First-principles data

Sc$_{3}$BBi in Pm$\bar{3}$m, cubic; GGA-PBE (remark: doubtful: differences from other cells or methods may come from unequal k-meshes, smearings or other settings); K$_{0}$: 78 GPa
B1 YS; PET-MAD-S 1.6 (machine-learned potential); K$_{0}$: 93 GPa [experiment: bulk modulus = 96.95 GPa]
CuPt-ordered GaAlAs2 in R3m; LDA; K$_{0}$: 74 GPa
YCeAg$_{2}$Se$_{4}$ in C2/m, monoclinic; MACE-MPA-0 (machine-learned potential); K$_{0}$: 49 GPa
Na2Be3S4 in P-6m2; PET-OMat-S (machine-learned potential); K$_{0}$: 37 GPa
Nb$_{3}$TaAs$_{2}$P$_{2}$ in Pmm2, orthorhombic; PET-MAD-S 1.6 (machine-learned potential); K$_{0}$: 163 GPa
SnSe in Fm$\bar{3}$m, cubic, lattice fixed to that of GeSe; GGA-PBE; K$_{0}$: 106 GPa [experiment: unstrained SnSe (alpha-SnSe, GeS type, orthorhombic Pnma): bulk modulus = 31.1 GPa (synchrotron powder XRD in DAC)]
L12 Ru$_{3}$Nb, under 7.5 GPa; PET-OMAD-S (machine-learned potential); K$_{0}$: 307 GPa
In$_{2}$GeSiO$_{7}$ in Cm, monoclinic; GGA-PBEsol; K$_{0}$: 130 GPa
IrRu$_{2}$NbO$_{8}$ in Cmm2, orthorhombic; PET-OMat-S (machine-learned potential); K$_{0}$: 238 GPa
ZnCd$_{4}$Se$_{4}$Te in R3m, rhombohedral; Stillinger-Weber (force field); K$_{0}$: 53 GPa
face-centered cubic Ti; PET-OMat-S (machine-learned potential); K$_{0}$: 86 GPa [experiment: Ti (P63/mmc): bulk modulus = 108 GPa (polycrystal, 293 K)]
V$_{2}$CuMnO$_{7}$ in C2, monoclinic; SevenNet-l3i5 (machine-learned potential); K$_{0}$: 50 GPa
ZnMgGe$_{2}$O$_{6}$ in Pmc2$_{1}$, orthorhombic; rigid-ion Morse (force field); K$_{0}$: 214 GPa
NbIr$_{2}$BiS$_{8}$ in Pmn2$_{1}$, orthorhombic; PBE+D3(BJ); K$_{0}$: 47 GPa
In2GaAlSe6 in P-6m2; PBE+D3(BJ)-ATM; K$_{0}$: 62 GPa
rock-salt HfC in Fm-3m; GGA-PBE; K$_{0}$: 241 GPa [experiment: bulk modulus = 241 GPa (298 K)]
NaAgCl2 in Amm2; PET-OMAD-S (machine-learned potential); K$_{0}$: 33 GPa
GaLiK$_{4}$F$_{8}$ in C2/m, monoclinic; PET-MAD-S 1.6 (machine-learned potential); K$_{0}$: 41 GPa
SiGe in P$\bar{6}$m2, hexagonal; GGA-PBEsol; K$_{0}$: 81 GPa
SnCSi$_{2}$O$_{8}$ in C2, monoclinic; GGA-PBE; K$_{0}$: 34 GPa
PdPtNi$_{2}$ in Pmmm, orthorhombic; EAM (force field); K$_{0}$: 197 GPa
B4 MgO, lattice fixed to that of ZnO; PET-OMat-S (machine-learned potential); K$_{0}$: 107 GPa [experiment: unstrained MgO (Fm-3m): bulk modulus = 167 GPa (300 K)]
GaAlAg$_{2}$Te$_{4}$ in I$\bar{4}$, tetragonal; GGA-PBE; K$_{0}$: 42 GPa
Mg2Zn3S4Se in R3m; PET-MAD-S 1.6+D3(BJ) (machine-learned potential); K$_{0}$: 67 GPa
cubic SnCsCl$_{3}$; PBEsol+D3(BJ); K$_{0}$: 28 GPa
Cu3Au-type Au$_{3}$Li; GGA-PBEsol; K$_{0}$: 130 GPa
MoNb in Pm$\bar{3}$m, cubic; PET-OMat-S (machine-learned potential); K$_{0}$: 211 GPa
Ru$_{3}$GaC in Pm$\bar{3}$m, cubic; optB86b-vdW; K$_{0}$: 263 GPa
NbBiK$_{2}$O$_{6}$ in Fm$\bar{3}$m, cubic; GGA-PBE; K$_{0}$: 96 GPa
AlVHfC in P3m1, trigonal, P3m1 configuration, 50% heteroatomic pairs; MACE-MPA-0 (machine-learned potential); K$_{0}$: 148 GPa
Hg$_{2}$Cd$_{2}$S$_{3}$Se in P3m1, trigonal; MACE-MPA-0 (machine-learned potential); K$_{0}$: 46 GPa